First-principles data

Formula & Space group & System & Theory & Remark & Result & observed \\
\hline
B1 RbF & - & - & PBEsol+D3(BJ) & - & electron effective mass 0.46 electron masses & - \\
Fe6InSb & P4/mmm & +1.2% biaxial strain in the (001) plane & PET-OMat-S (machine-learned potential) & - & energy relative to the unstrained cell 1.647 meV/atom; mean in-plane stress, positive in tension 1.518 GPa & - \\
Nb8Al & C2/m, no. 12 & - & SevenNet-0 (machine-learned potential) & - & formation energy -0.05 eV per atom & - \\
La2Au3Al4Ge & P-4m2, no. 115 & -3% uniaxial strain along [100] & r2SCAN-L & - & density of states within about 0.2 eV of the Fermi level 0.384 states/eV per atom & - \\
V2WMo2 & R-3m, no. 166 & - & PBEsol & - & bulk modulus 257 GPa & - \\
HgMnF6 & C2/m, no. 12 & - & B3PW91 & - & magnetic moment 0.38 μB per atom & - \\
Nb6InGa & Pm-3, no. 200 & +1.2% uniaxial strain along [111] & r2SCAN & - & volume 18.0 Å³ per atom & - \\
GeSb2Se4 & - & nanosheet & HSE12s & doubtful & electron affinity 4.68 eV & - \\
perovskite SrVO3 & - & +1% uniaxial strain along [110] & PBEsol & - & density 5.548 g/cm³; mean distance to the nearest neighbour 2.066 Å; shortest distance from O to its first shell of neighbours 1.903 Å; longest distance from O to its first shell of neighbours 1.915 Å; mean transverse strain -0.258 % & - \\
Sc5SiSe4S & C2/m, no. 12 & -2% biaxial strain in the (001) plane & PBEsol & - & volume 20.2 Å³ per atom & - \\
Pb2CdO3 & I4/mmm, no. 139 & - & PBEsol & doubtful & mean electronic relative permittivity 9.755; long-wavelength refractive index (mean over directions) 3.123 & - \\
CaInSeS & R3m & - & HSE06 & doubtful: it includes the strain energy of another functional's geometry & formation energy -1.19 eV per atom & - \\
BaLi4Se3 & Cmcm, no. 63 & - & r2SCAN & - & volume 21.8 Å³ per atom & - \\
Ti7Nb6 & R-3m, no. 166 & - & r2SCAN & - & density of states within about 0.4 eV of the Fermi level 1.540 states/eV per atom & - \\
Cu4AlInS6 & Cm, no. 8 & +2% uniaxial strain along [001] & r2SCAN & - & lattice constant a 6.535 Å; lattice constant b 11.26 Å; lattice constant c 6.656 Å; density 4.269 g/cm³; mean distance to the nearest neighbour 2.282 Å; shortest distance from Cu to its first shell of neighbours 2.252 Å & - \\
C9H7N5 & P-1 & - & evGW0@PBEsol & - & theoretical band gap 6.49 eV & - \\
Ta3Ru2 & R-3m & - & r2SCAN & - & density 14.72 g/cm³; mean distance to the nearest neighbour 2.672 Å; lattice constant a 2.980 Å; lattice constant c 32.80 Å; mean distance from the Ta site to its 12 nearest neighbours 2.903 Å & - \\
Ti3Ru4Pt2Al3 & P-3m1, no. 164 & - & MACE-MPA-0 (machine-learned potential) & - & elastic constant C11 326.4 GPa; elastic constant C12 191.1 GPa; elastic constant C13 153.4 GPa; elastic constant C33 388.4 GPa; elastic constant C44 26.93 GPa & - \\
Ti5Fe4Ir & P4/mmm & - & SevenNet-0 (machine-learned potential) & without LO-TO splitting & highest zone-center phonon 290 cm⁻¹ & - \\
HfVMo2N2 & Amm2 & - & LDA & doubtful: it includes the strain energy of another functional's geometry & formation energy -1.07 eV per atom & - \\
Mg2Co2Si3 & C2/m, no. 12 & - & PET-OMat-S (machine-learned potential) & - & shear modulus (Hill average) 69.74 GPa; Young's modulus (Hill average) 172.0 GPa; Poisson's ratio (Hill average) 0.233; longitudinal speed of sound in a polycrystal 6.866 km/s; transverse speed of sound in a polycrystal 4.050 km/s; elastic Debye temperature 554.5 K & - \\
Pd3Cu4 & Immm, no. 71 & on the lattice of Pd3Au4 & PBEsol & - & mean distance to the nearest neighbour 2.790 Å; mean distance from the Cu site to its 12 nearest neighbours 2.818 Å & - \\
HfMoPtS6 & Cm, no. 8 & - & LDA & doubtful: it includes the strain energy of another functional's geometry & formation energy -0.91 eV per atom & - \\
In3BP4 & R-3m, no. 166 & at 6 GPa & r2SCAN & - & volume 17.0 Å³ per atom & - \\
MgSnS3 & C2/c & - & PBEsol & doubtful & hole mass (harmonic mean over directions) 1.612 m_e & - \\
h-WO3 & P6/mmm, no. 191 & - & r2SCAN & - & volume 15.1 Å³ per atom & volume = 14.99 Å³/atom (diffraction) \\
CdZn7 & Fm-3m & - & PBEsol & - & lowest optical phonon at the zone centre (negative if imaginary) 65.34 cm⁻¹ & - \\
Ti6CuTe2 & P-62m, no. 189 & - & PBEsol & - & density of states within about 0.2 eV of the Fermi level 0.704 states/eV per atom & - \\
Na2SrSe2 & P-3m1, no. 164 & -1% biaxial strain in the (11-20) plane & r2SCAN & - & energy relative to the unstrained cell 1.202 meV/atom; mean in-plane stress, positive in tension -0.670 GPa & - \\
BaSrHf2O6 & R3m & - & BEEF-vdW & doubtful & theoretical band gap 3.78 eV & - \\
CuPN2 & I-42d, no. 122 & +1.6% biaxial strain in the (100) plane, other dimensions held & vdW-DF-cx & - & theoretical band gap 1.75 eV & - \\
MnAgTl2Te4 & I-42m, no. 121 & - & PBEsol & - & formation energy -0.02 eV per atom & - \\